Simulation summary

We ran rev-vdW-DF2 on Ti3PtS3Se5 (No. 156) and found that its computed energy gap is 0.00 eV.
When MnFePdGa (F-43m) is calculated with HSE06 hybrid DFT, the computed energy gap is 0.00 eV.
When PdNiGa2 (No. 123) is calculated with WC, the computed energy gap is 0.00 eV.
We ran DFT (PBEsol) on SnCd4Se5 (No. 82) and found that its computed energy gap is 1.24 eV.
We ran vdW-DF on SrCo3Al2 (No. 191) and found that its computed energy gap is 0.00 eV.
We ran DFT (PBEsol) on BeCdGe2As4 (No. 82) and found that its computed energy gap is 0.30 eV.
We ran HSE12 on NiAs-type PdTe and found that its computed energy gap is 0.00 eV. As measured, PdTe (P63/mmc) has a band gap of 0 eV (a metal, no gap).
We ran DFT (PBEsol) on Y3BiO4Se2 (Amm2) and found that its computed energy gap is 1.71 eV.
When GaB2As2Sb (No. 44) is calculated with HSE06 hybrid DFT, the computed energy gap is 0.00 eV.
We ran revTPSS on TiAu2Zn (No. 139) (on the lattice of TiPd2Zn) and found that its computed energy gap is 0.00 eV.
When W3MoSe2Te6 (No. 156) (+2.4% uniaxial strain along [1-100]) is calculated with HSE06 hybrid DFT, the computed energy gap is 0.47 eV.
We ran r2SCAN meta-GGA on AuIn2SnBi (P3m1) and found that its computed energy gap is 0.00 eV.
We ran DSH on AuBiS2 (No. 166) and found that its computed energy gap is 1.56 eV.
When In4Sn3Pb (No. 21) is calculated with HISS, the computed energy gap is 0.00 eV.
We ran HSE06 hybrid DFT on Be2Al2Si2P5N (P1) (-3.6% uniaxial strain along [100]) and found that its computed energy gap is 1.34 eV.
We ran DD-RSH-CAM on LiRuF6 (P312) (-1.2% biaxial strain in the (0001) plane) and found that its computed energy gap is 7.62 eV.
We ran HSE06 hybrid DFT on AgGaC4P2N2 (Cmm2) and found that its computed energy gap is 4.33 eV.
When Ta4C3Si (No. 25) (on the lattice of Mo4C3Si) is calculated with rev-vdW-DF2, the computed energy gap is 0.00 eV.
We ran HSE06 hybrid DFT on YAg2Al (No. 194) (on the lattice of YPd2Al) and found that its computed energy gap is 0.00 eV.
We ran evGW0@r2SCAN on K2Na2HfTe4 (No. 21) and found that its computed energy gap is 3.80 eV.
We ran DFT (PBEsol) on Cd2SeTe (No. 160) (remark: doubtful: the gap is so narrow that the bands may be crossed or inverted) and found that its computed energy gap is 0.11 eV.
We ran GLLB-SC on 3R-CuInO2 (+3.6% shear strain between [11-20] and [1-100]) and found that its computed energy gap is 1.60 eV.
When InAl4N2P3 (No. 160) (+3% biaxial strain in the (10-10) plane) is calculated with DFT (PBEsol), the computed energy gap is 0.00 eV.
When LuSbBr6 (C2) is calculated with HSEsol, the computed energy gap is 3.84 eV.
When Y3ZnAl2 (No. 123) is calculated with AM05, the computed energy gap is 0.00 eV.
When CsTlHfF6 (No. 149) is calculated with B3PW91, the computed energy gap is 6.86 eV.
When Sr4SbPBr2 (I-4m2) (at 4 GPa) is calculated with DD-PBE0, the computed energy gap is 1.55 eV.
We ran r2SCAN-L on MgCdZnS3 (No. 160) and found that its computed energy gap is 2.04 eV.
We ran r2SCAN meta-GGA on CuZnScSe3 (No. 8) (on the lattice of CuZnGaSe3) and found that its computed energy gap is 1.42 eV.
When BaVO2 (R-3m) is calculated with DFT-LDA (remark: not the ground state), the computed energy gap is 0.00 eV.
We ran HSE06 hybrid DFT on ZrNb2Si2 (No. 127) and found that its computed energy gap is 0.00 eV.
When ScZn2Sb (No. 139) (on the lattice of ScAu2Sb) is calculated with HISS, the computed energy gap is 0.00 eV.